[GFN1-xTB (tight binding)] ordered Ge0.25Si0.75 in Pmn2_1, (001)-plane biaxial strain: -0.75%: volume per atom = 22.4 A^3/atom
[DFT (PBEsol)] zinc-blende Sn0.5Ge0.5: volume per atom = 28.6 A^3/atom
[PBE+D3(BJ)] TaTi2SnSe8 in P2/m, at 4 GPa: volume per atom = 20.7 A^3/atom
[PBEsol+D3(BJ)] β-InSe in P63/mmc: volume per atom = 27.6 A^3/atom
[DFT (r2SCAN)] ordered Si0.5Sn0.5 in Amm2: volume per atom = 27.2 A^3/atom
[DFT (PBEsol)] LiO4W2 in Fd-3m, pressure: 9 GPa: volume per atom = 9.8 A^3/atom
[PET-OMat-S (machine-learned potential)] 6H-SZn: volume per atom = 20.2 A^3/atom; vs measured: SZn (16-layer polytype, P63mc): volume 19.78 Å³/atom (diffraction)
[DFT (r2SCAN)] KS3Ta in R3c: volume per atom = 23.2 A^3/atom
[DFT (PBEsol)] hexagonal CW in P-6m2: volume per atom = 10.3 A^3/atom; vs measured: volume 10.38 Å³/atom (300 K, diffraction)
[DFT (LDA)] body-centered cubic Ag: volume per atom = 16.4 A^3/atom; vs measured: Ag (Fm-3m): volume 17.05 Å³/atom (293 K, diffraction)
[PET-MAD-S 1.6+D3(BJ) (machine-learned potential)] cubic PbTiO3 in Pm-3m: volume per atom = 12.1 A^3/atom; vs measured: PbTiO3 (P4mm): volume 12.62 Å³/atom (298 K, diffraction)
[r2SCAN+D3(BJ)-ATM] Hf3SnSe8 in P-3m1, +1.6% biaxial strain in the (0001) plane: volume per atom = 26.4 A^3/atom
[PET-OMat-S (machine-learned potential)] Co3Fe2Pt3 in P4mm: volume per atom = 13.0 A^3/atom
[DFT (PBEsol)] HfSiO4 in P2/c, at 8 GPa: volume per atom = 10.6 A^3/atom; vs measured: HfSiO4 (I41/amd) at ambient pressure: volume 10.73 Å³/atom (diffraction)
[SCAN] Ir2TiW in P4/mmm: volume per atom = 14.5 A^3/atom
[DFT (PBEsol)] MgAg2In in Fm-3m: volume per atom = 18.3 A^3/atom
[DFT (LDA)] ordered Sn0.25Ge0.75 in P-4m2: volume per atom = 25.5 A^3/atom
[rev-vdW-DF2] B5GaN4P2 in Cm: volume per atom = 12.7 A^3/atom
[DFT (PBEsol)] AgNi2Rh in P3m1: volume per atom = 13.0 A^3/atom
[MACE-MPA-0 (machine-learned potential)] Ta2O5 in Cm: volume per atom = 13.2 A^3/atom; vs measured: Ta2O5 (Pmmm): volume 12.73 Å³/atom (diffraction)
[MACE-MPA-0 (machine-learned potential)] ordered ZnS0.5Se0.5 in P3m1, (0001)-plane biaxial strain: -2.4%: volume per atom = 21.2 A^3/atom
[PET-OMat-S (machine-learned potential)] Rb2MnTe2 in Ibam, -1.5% biaxial strain in the (001) plane: volume per atom = 40.1 A^3/atom; vs measured: unstrained Rb2MnTe2 (Ibam): volume 39.08 Å³/atom (diffraction)
[WC] wurtzite AlSb in P63mc: volume per atom = 29.5 A^3/atom; vs measured: AlSb (F-43m): volume 28.86 Å³/atom (diffraction)
[PET-MAD-S 1.6 (machine-learned potential)] PtSeTeZn in P4/mmm, -1.2% strain applied along the [110] axis: volume per atom = 20.4 A^3/atom
[MACE-MPA-0 (machine-learned potential)] Al2LaO6Y in P4/mmm, (001)-plane biaxial strain: +3%: volume per atom = 11.1 A^3/atom
[DFT (LDA)] SeTeZr in P6_3mc: volume per atom = 26.3 A^3/atom
[MACE-MPA-0 (machine-learned potential)] Ni3PdSi4 in Pm: volume per atom = 12.8 A^3/atom
[PET-OMat-S (machine-learned potential)] Ga2Se3 in P6_122, pressure: 6 GPa: volume per atom = 22.7 A^3/atom; vs measured: Ga2Se3 (Cc) at ambient pressure: volume 24.56 Å³/atom (diffraction)
[vdW-DF-C09] Cd3O8Sn5 in Fmm2: volume per atom = 17.2 A^3/atom
[DFT (PBEsol)] Zn5S4Se in R3m, at 6 GPa: volume per atom = 18.5 A^3/atom
[revPBE] HfS in P6_3mc: volume per atom = 21.3 A^3/atom
[DFT (PBE)] RuFeNiAl in F-43m, -1.6% uniaxial strain along [111]: volume per atom = 12.6 A^3/atom